Computed values

| Crystal | Space group | System | Method | Remark | Result | measured |
|---|---|---|---|---|---|---|
| Rb | Im-3m | - | PBEsol | - | K0 3 GPa | bulk modulus = 2.6 GPa (cubic, 298 K) |
| O3-NaCoO2 | R-3m | +1% biaxial strain in the (0001) plane, other dimensions held | LDA | doubtful | hole effective mass (harmonic mean over directions) 4.714 m_0 | - |
| wurtzite AlN | - | at 20 GPa | PET-OMAD-S+D3(BJ) (machine-learned potential) | - | average κL at 300 K 464.7 W/m-K; phonon thermal conductivity perpendicular to the c-axis at 300 K 464.8 W/m-K; c-axis phonon thermal conductivity κph at T = 300 K 464.6 W/m-K; lattice thermal conductivity (κxx + κyy + κzz)/3 at 300 K with one isotope per element 465.6 W/m-K | AlN (P63mc): thermal conductivity = 2.5 W/(cm K), or 250 W/(m K) (single crystal, 300 K, grown by sublimation); AlN (wurtzite, P63mc) at ambient pressure: thermal conductivity = 2.5 W/(cm K) (single crystal, 300 K), thermal conductivity = 180 W/(m K) (ceramic) |
| B2AsSb | R3m | - | PBE0@PBE | - | theoretical band-gap energy 1.89 eV | - |
| Zr2RuSi | P63/mmc | - | PBEsol | - | formation energy from the elements -0.28 eV atom⁻¹ | - |
| AgAuSn2 | P-3m1 | - | MACE-MPA-0 (machine-learned potential) | - | elastic stiffness constant C44 16.62 GPa; Poisson's ratio (Voigt–Reuss–Hill average) 0.393; vL (polycrystal) 2.813 km s⁻¹; transverse acoustic velocity vT in polycrystalline form 1.183 km s⁻¹; Debye temperature from elastic constants 137.9 K | - |
| HfNiSn half-Heusler | - | +1.2% isotropic strain within the (001) plane | LDA | - | theoretical smallest direct gap 1.015 eV | - |
| HfCo2Si2 | I4/mmm | - | LDA | - | atomic volume 12.6 Å^3/atom | - |
| Na2HgO2 | I4/mmm | - | PBEsol | doubtful | CBM effective mass 0.67 m_0 | - |
| hexagonal CdSe | - | - | PBE+D3 | - | theoretical band-gap energy 0.64 eV | band gap = 1.73 eV (wurtzite) |
| C54-TiSi2 | - | - | LDA | - | atomic volume 13.5 Å^3/atom | volume = 14.14 Å³/atom (diffraction) |
| wurtzite CdS | P63mc | at 6 GPa | LDA | - | theoretical band-gap energy 1.17 eV | CdS (P63mc) at ambient pressure: band gap = 2.42 eV |
| rock-salt ZrN | - | at 10 GPa | PET-OMAD-S (machine-learned potential) | - | vL (polycrystal) 7.894 km s⁻¹; transverse acoustic velocity vT in polycrystalline form 4.380 km s⁻¹; Debye temperature from elastic constants 646.5 K | ZrN (B1, Fm-3m) at ambient pressure: Debye temperature = 515 K (calorimetric, computed per mole of metal atoms, not per mole of all atoms, low-temperature specific heat) |
| KYS2 | R-3m | -1.5% isotropic strain within the (0001) plane | PBEsol on HSE06 bands + SOC | - | one-third of the trace of the electron mobility tensor at 300 K 39.05 cm² V⁻¹ s⁻¹; average in-plane electron mobility at 300 K (strain plane) 43.40 cm² V⁻¹ s⁻¹; mobility of electrons along the normal to the strained plane at T = 300 K 30.35 cm² V⁻¹ s⁻¹ | - |
| BeO | F-43m | - | PBEsol | - | average κL at 300 K 427.9 W/m-K; lattice thermal conductivity (κxx + κyy + κzz)/3 at 300 K with one isotope per element 439.0 W/m-K | BeO (P63mc): thermal conductivity = 270 W/(m K) (ceramic, 323 K, 99.5% BeO) |
| zinc-blende BeSe | - | at 8 GPa | PET-OMAD-S (machine-learned potential) | - | K0 107 GPa | BeSe (zinc blende (B3), F-43m) at ambient pressure: bulk modulus = 92.2 GPa (powder, 300 K) |
| BAlN2 | R-3m | - | LDA | - | atomic volume 6.6 Å^3/atom | - |
| Pb2CdTe3 | P-3m1 | - | WC | - | formation energy from the elements -0.35 eV atom⁻¹ | - |
| AlZrCSi | P4/mmm | - | PBEsol | - | mean density of states in a window of roughly ±0.2 eV centred on EF 0.522 states/eV per atom; mean magnitude of the group velocity on the Fermi surface 5.644 10⁵ m/s; G_Hill 26.38 GPa; VRH-averaged elastic modulus E 73.92 GPa; elastic stiffness constant C11 228.5 GPa; elastic stiffness constant C12 186.4 GPa | - |
| CaCd2As2 | P-3m1 | - | PET-OMAD-S (machine-learned potential) | - | G_Hill 29.61 GPa; VRH-averaged elastic modulus E 75.07 GPa; elastic stiffness constant C11 107.3 GPa; elastic stiffness constant C12 41.61 GPa; elastic stiffness constant C13 29.78 GPa; elastic stiffness constant C33 76.89 GPa | - |
| 1T-SnS2 | - | -1% isotropic strain within the (0001) plane | PBE+D3(BJ) | - | elastic stiffness constant C33 31.08 GPa; elastic stiffness constant C44 10.41 GPa; strain energy 2.209 meV atom⁻¹; mean in-plane stress σ∥ (positive = tensile) -1.549 GPa; Poisson's ratio (Voigt–Reuss–Hill average) 0.242 | unstrained SnS2 (2H (also labelled 1T), trigonal berndtite, P-3m1): C33 = 39 GPa (single crystal, 295 K, rho*v_L^2 from time-domain Brillouin scattering velocity) |
| Ta2WRu | P4/mmm | - | r2SCAN | - | elastic stiffness constant C33 459.2 GPa; elastic stiffness constant C44 93.81 GPa; orientationally averaged unscreened plasma frequency 4.129 eV; intraband plasma energy for polarisation parallel to the basal plane 4.185 eV; unscreened plasma frequency along c 4.016 eV; bulk resistivity × MFP, directional mean 18.37 10⁻¹⁶ Ω m² | - |
| cubic AlP | - | -1% isotropic strain within the (001) plane | PBEsol | - | theoretical band-gap energy 1.36 eV | unstrained AlP (F-43m): band gap = 2.45 eV (300 K, indirect) |
| In3P2Sb | Imm2 | - | PET-OMat-S (machine-learned potential) | - | atomic volume 29.5 Å^3/atom | - |